Computed values

Nb5Pd (P4/mmm, tetragonal) / v2-sregTM / electronic density of states near the Fermi level (within about 0.2 eV): 1.081 states/eV per atom
Mo5Ag3Ni2 (Cm), at 10 GPa / DFT (r2SCAN) / theoretical band gap: 0.0 eV
ST12 Ge, +3% biaxial strain in the (100) plane / revPBE0 / theoretical direct band gap: 1.339 eV / median energy of optical transitions: 3.345 eV
CaTiP2O8 (C2/m, monoclinic), +1.2% biaxial strain in the (100) plane / DFT (PBEsol) / theoretical direct band gap: 2.363 eV
CsNa2As (R-3m, rhombohedral) / AM05 (remark: without LO-TO splitting) / highest Γ-point phonon frequency: 199 cm-1
CrRh4 (I4/m, tetragonal) / PBEsol+DMFT / largest screened d-shell local moment in the paramagnetic phase: 1.911 Bohr magnetons / largest equal-time local magnetic moment of any d shell: 2.796 Bohr magnetons / quasiparticle mass renormalization: 2.178
RuI3 (P-31m, trigonal) / BEEF-vdW / electronic density of states near the Fermi level (within about 0.2 eV): 0.999 states/eV per atom / spin polarization P close to the Fermi level: -70.55 % / maximum atom-resolved spin moment: 0.661 Bohr magnetons
CoPd (Pmma, orthorhombic), -3% biaxial strain in the (001) plane / vdW-DF / electronic density of states near the Fermi level (within about 0.2 eV): 1.008 states/eV per atom / mean Fermi speed: 2.838 10⁵ m/s / spin polarization P close to the Fermi level: -75.77 % / maximum atom-resolved spin moment: 1.840 Bohr magnetons; vs measured: unstrained Co0.5Pd0.5 (alloy, Fm-3m): ordered moment 1.97 μB (for Co, magnetic diffuse neutron scattering)
C10H6Br6N2O2 (P-1) / rVV10 / me*: 1.71 m0
V2Mo3 (R-3m, rhombohedral) / hybrid DFT (HSE06) / heat of formation: -0.1 eV/atom
C6H5I2N (P2_12_12_1, orthorhombic), +2% biaxial strain in the (010) plane / PBEsol+D3 / harmonic mean of the directional hole effective masses: 3.940 m0
B4P2BiSb (P3m1) / DFT (r2SCAN) / heat of formation: 0.3 eV/atom
Mg2Pb2Zn3S7 (Cm, monoclinic) / DFT (r2SCAN) / average nearest-neighbor distance at the 4-coordinate Pb site: 2.865 Å
Sc4RuPd2Zn (R-3m, rhombohedral) / DFT (r2SCAN) / density: 6.595 g/cc / mean nearest-neighbour (NN) spacing: 2.778 Å / unit cell dimension a: 4.624 Å / lattice parameter c: 22.81 Å / average nearest-neighbor distance at the 8-coordinate Ru site: 2.795 Å
C2HgN2 (I-42d, tetragonal), at 4 GPa / PET-OMat-S+D3(BJ) (machine-learned potential) / average volume per atom: 17 A^3/atom; vs measured: C2HgN2 (I-42d) at ambient pressure: volume 20.90 Å³/atom (diffraction)
SrPdPO6 (P312, trigonal) / hybrid DFT (HSE06) / Voigt–Reuss–Hill shear modulus: 55.90 GPa / aggregate Young's modulus Y (VRH): 146.0 GPa / elastic stiffness coefficient c11: 273.8 GPa / elastic stiffness coefficient c12: 128.5 GPa / elastic stiffness coefficient c13: 63.29 GPa / elastic stiffness coefficient c33: 151.2 GPa
NbRh2Zn (I4/mmm, tetragonal) / DFT (PBEsol) / Debye temperature (elastic): 386.4 K
ilmenite-type CaSnO3, +0.75% shear strain between [1-100] and [11-20] / rigid-ion Morse (force field) / E_strain: 0.160 meV/atom / shear component of the stress tensor: 0.513 GPa
MgTaO2 (C2/m, monoclinic) / DFT (PBEsol) (remark: doubtful: it relaxed to a cell whose proportions differ from the given one's by over 8%) / electronic density of states near the Fermi level (within about 0.2 eV): 0.211 states/eV per atom / mean Fermi speed: 6.831 10⁵ m/s
Na3VTe4 (R3m), at 1.5 GPa / hybrid DFT (HSE06) / theoretical direct band gap: 0.774 eV
MnZn2Al6 (P-62c, hexagonal) / PBEsol+DMFT / theoretical band gap: 0.0 eV
SrAuIn (Pnma, orthorhombic), +2.25% biaxial strain in the (001) plane, other dimensions held / WC / theoretical band gap: 0.0 eV
HfTiCo2B6 (C2/m, monoclinic), at 2.5 GPa / PET-OMAD-S (machine-learned potential) / average volume per atom: 8 A^3/atom
Cd2MgSSe2 (P-3m1, trigonal) / B1WC / average volume per atom: 21 A^3/atom